First-principles data

## rhombohedral Hf6NO (space group R-3, #148)
r2SCAN results
formation energy: -1.3 eV per atom

## monoclinic Ga2MgN4Sn (space group Pc, #7)
r²SCAN+rVV10 results
shear modulus: 85 GPa
Young's modulus: 219 GPa

## tetragonal Bi3Ca7O2(101) slab (space group I4/mmm, #139)
r²SCAN+rVV10 results
surface energy: 0.7 J/m²

## orthorhombic Ga2N4Sr3 (space group Pnna, #52)
HSE06 results
volume: 16 Å³ per atom

## AgHf4N3 (space group R-3m), (01-15) surface
r2SCAN results
surface energy: 1.8 J/m²

## cubic Er3NTl(110) slab (space group Pm-3m, #221)
r2SCAN results
work function: 2.9 eV

## BaHgSn (space group P63/mmc)
PBEsol results
shear modulus: 23 GPa
Young's modulus: 57 GPa

## monoclinic zinc pyroarsenate (space group C2/c, #15)
r²SCAN+rVV10 results
shear modulus: 38 GPa
Young's modulus: 98 GPa

## orthorhombic LaMg4Ni (space group Pmma, #51)
r2SCAN results
density: 3.58 g/cm³
energy above competing phases: 17 meV/atom
cohesive energy: 2.71 eV/atom
states at Fermi level: 0.68 per eV per atom

## monoclinic CaCuO7V2 (space group P2/c, #13)
r²SCAN+U results
free path beyond which half of the heat is carried at 300 K by the Boltzmann equation in r2SCAN+U: 3.4 nm
share of the heat-carrying phonons' scattering that is by four-phonon collisions at 300 K by the Boltzmann equation in r2SCAN+U: 31.0 %

## rhombohedral Al2C3N6 (space group R-3c, #167)
Boltzmann equation in r²SCAN results
share of the lattice thermal conductivity that is tunnelling between modes at 300 K by the Boltzmann equation in r2SCAN: 4.76 %
ratio of the best direction's lattice thermal conductivity to the worst's at 300 K by the Boltzmann equation in r2SCAN: 1.50
lattice thermal conductivity in its worst direction at 300 K by the Boltzmann equation in r2SCAN: 12.59 W/(m K)
mean width of the phonons, as a share of their frequency, at 300 K by the Boltzmann equation in r2SCAN: 1.11 %
mean lattice thermal conductivity in r2SCAN at 300 K: 14.68 W/(m K)

## orthorhombic Sn2Ti (space group Fddd, #70)
phonons alone in PBEsol, at 300 K results
mean free path of electrons at 300 K: 3.5 nm

## tetragonal N4TaZr4 (space group I4/m, #87)
r²SCAN+rVV10 results
magnetic moment: 0.0 μB per atom

## orthorhombic Ni3Sb (space group Pmmn, #59)
r2SCAN results
formation energy: -0.1 eV per atom
lab value: formation enthalpy -75.3 kJ/mol (δ)

## C3Nb4Si MAX phase
isotropic Eliashberg theory in r²SCAN results
superconducting temperature by isotropic Eliashberg theory: 10.7 K

## monoclinic P3SbSn2Zn2 (space group C2, #5)
r²SCAN with independent particles and G0W0's gap, at long wavelengths results
long-wave birefringence by independent particles: 0.165
long-wave refractive index by independent particles: 3.40

## triclinic K4O12W3Zn (space group P-1, #2)
MPB, on r²SCAN with the gap of HSE06 results
least pitch of two waveguides at 633 nm: 1791 nm

## BaSr2Au2 (space group R-3), (2-1-16) surface
r2SCAN results
work function: 2.5 eV

## orthorhombic CuGaSSe (space group I2_12_12_1, #24)
r2SCAN results
shear modulus: 35 GPa
Young's modulus: 92 GPa

## ZrVCl6 (space group P-31c)
r²SCAN+D3 results
calculated least direct gap: 1.46 eV

## CrVO4-type InPO4 (space group Cmcm)
r2SCAN results
bulk modulus: 101 GPa
lab value: bulk modulus 97 GPa (powder, synchrotron XRD in a diamond anvil cell)

## Sr2Al6O11 (space group Pnnm)
r²SCAN+rVV10 results
magnetic moment: 0.0 μB per atom

## orthorhombic BeCdS2 (space group Pna2_1, #33)
PBEsol results
bulk modulus: 77 GPa

## PbSb2O6-type manganese antimonate
Boltzmann equation in r²SCAN+U results
remark: without scattering by spins
ratio of the best direction's lattice thermal conductivity to the worst's at 300 K by the Boltzmann equation in r2SCAN+U: 2.08
lattice thermal conductivity in its worst direction at 300 K by the Boltzmann equation in r2SCAN+U: 6.05 W/(m K)
mean lattice thermal conductivity at 300 K by the Boltzmann equation in r2SCAN+U: 10.39 W/(m K)
mean lattice thermal conductivity in r2SCAN+U at 300 K in grains of 20 nm: 4.03 W/(m K)